Computed values

According to PBE+U, monoclinic Ca2FeO5V (Cc, #9) has a net magnetic moment of 0.00 μB per atom.

According to DFT (PBEsol), tetragonal CuO6TeZr (P42nm, #102) has a net magnetic moment of 0.11 μB per atom.

At the DFT (PBEsol) level, HfTiNbVN4 (P2/m) shows a net magnetic moment of 0.05 μB per atom.

As measured, unstrained Ni0.75Au0.25 (alloy, Fm-3m) has a saturation moment per atom of 0.32 μB (quenched solid solution, from saturation magnetisation extrapolated to 0 K). According to DFT (LDA), Ni3Au (R-3m) (+0.75% shear strain between [1-100] and [11-20]) has a net magnetic moment of 0.43 μB per atom.

At the DFT (r2SCAN) level, tetragonal CoMnNi3Pd3 (P-4m2, #115) (-2% biaxial strain in the (001) plane) shows a net magnetic moment of 1.15 μB per atom.

At the SCAN level, hexagonal yttrium orthoferrite (YFeO3) (P63/mmc, #194) (remark: not the ground state) shows a net magnetic moment of 1.00 μB per atom.

According to DFT (PBEsol), WNb2VO8 (Pm) (+3% uniaxial strain along [100], other dimensions held) (remark: doubtful) has a net magnetic moment of 0.15 μB per atom.

According to DFT (PBEsol), tetragonal Al2FeMnSn2 (P-4m2, #115) (-2.4% biaxial strain in the (001) plane) has a net magnetic moment of 0.42 μB per atom.

When Ni (Fm-3m) is measured, the saturation moment per atom is 0.606 μB (at absolute zero). At the DFT (LDA) level, hcp nickel (P63/mmc, #194) shows a net magnetic moment of 0.65 μB per atom.

At the DFT (PBE) level, cubic Cs2CuF6 (Fm-3m, #225) (-2% uniaxial strain along [111]) shows a net magnetic moment of 0.11 μB per atom.

According to PBE+U, orthorhombic Bi3Mn2O7 (Cmc21, #36) has a net magnetic moment of 0.75 μB per atom.

Experimentally, MgFe2O4 (Fd-3m) has a saturation moment per atom of 0.157 μB (spinel, 0 K). At the DFT (PBE) level, MgFe2O4 (Fd-3m) (remark: not the ground state) shows a net magnetic moment of 1.33 μB per atom.

According to DFT (r2SCAN), tetragonal FeNiPt2 (P4/mmm, #123) (at 1.5 GPa) has a net magnetic moment of 1.29 μB per atom.

At the DFT (r2SCAN) level, monoclinic BMn3O7P (Cm, #8) shows a net magnetic moment of 0.00 μB per atom.

Experiment gives unstrained CoPd (alloy, Fm-3m) a saturation moment per atom of 1.165 μB (magnetic induction). At the DFT (PBEsol) level, rhombohedral CoPd (R-3m, #166) (-1% uniaxial strain along [0001]) shows a net magnetic moment of 1.07 μB per atom.

At the DFT (r2SCAN) level, trigonal MnPt2Se3 (P-3m1, #164) shows a net magnetic moment of 0.76 μB per atom.

At the DFT (PBEsol) level, Nb2Al3Co3 (P-4m2) (remark: doubtful) shows a net magnetic moment of 0.23 μB per atom.

According to revPBE+SOC, cubic Ag2MnSn (Fm-3m, #225) has a net magnetic moment of 1.05 μB per atom.

According to DFT (PBEsol), tetragonal CoF4In2 (I4/mmm, #139) has a net magnetic moment of 0.43 μB per atom.

At the r2SCAN+rVV10 level, trigonal PtS2Se2V (P-3m1, #164) shows a net magnetic moment of 0.21 μB per atom.

According to DFT (r2SCAN), rock-salt nickel oxide (+0.8% biaxial strain in the (110) plane) (remark: not the ground state) has a net magnetic moment of 1.00 μB per atom.

According to DFT (PBEsol), a two-dimensional structure of SSeV has a net magnetic moment of 0.10 μB per atom.

According to DFT (PBEsol), rhombohedral NiO2Zn (R-3m, #166) has a net magnetic moment of 0.00 μB per atom.

According to hybrid DFT (HSE06), rhombohedral Te3V2 (R-3, #148) has a net magnetic moment of 0.84 μB per atom.

At the DFT (r2SCAN) level, cubic Co2GeV (Fm-3m, #225) (at 4 GPa) shows a net magnetic moment of 0.75 μB per atom.

According to DFT (PBEsol), tetragonal BFe2Ni (I-4, #82) has a net magnetic moment of 0.96 μB per atom.

According to SCAN, tetragonal Co8Mo3Ti (P-4m2, #115) (+2% biaxial strain in the (001) plane) has a net magnetic moment of 1.15 μB per atom.

At the SCAN level, hexagonal Al3As3Mn6Zr (P-6m2, #187) (+4.5% biaxial strain in the (0001) plane) shows a net magnetic moment of 1.07 μB per atom.

At the RPBE level, rhombohedral Cd2CrFePt2 (R3m, #160) (remark: not the ground state) shows a net magnetic moment of 1.25 μB per atom.

According to DFT (PBE), MnPd2Ni (Pmm2) (+5.4% shear strain between [100] and [010]) has a net magnetic moment of 1.13 μB per atom.

According to DFT (PBE), orthorhombic Co2IrNi (Pmmm, #47) (+3.6% shear strain between [010] and [001]) (remark: not the ground state) has a net magnetic moment of 1.02 μB per atom.

At the DFT (r2SCAN) level, orthorhombic AgMnMoO4 (Imma, #74) shows a net magnetic moment of 0.86 μB per atom.